wurtz-stannite Ag2CdSiS4, tin substituting for silicon, site fraction 1/4 by HSE => calculated widest DOS gap near the Fermi level E_F 2.029 eV, calculated occupied-unoccupied gap 2.029 eV [measured: undoped Ag2CdSiS4 (Pmn21): band gap 2.56 eV (powder, diffuse reflectance)]
LaCu2GaGe in I4mm, zinc substituting for gallium, site fraction 1/5 by r²SCAN => length of lattice vector a 4.250 Å, unit-cell edge length c 10.07 Å, average of the 5 shortest interatomic distances from the doping site 2.483 Å, per-atom volume change ΔV/V_0 -0.070 %
CoNi2B in P1 by GGA-PBEsol => mean density of states in a window of roughly ±0.4 eV centred on E_F 1.060 states/eV per atom, spin polarization near E_F -32.26 %, max. atomic spin moment m_s 1.267 Bohr magnetons
Ga3PSb2 in R3 by r²SCAN => length of lattice vector a 7.203 Å, unit-cell edge length c 20.62 Å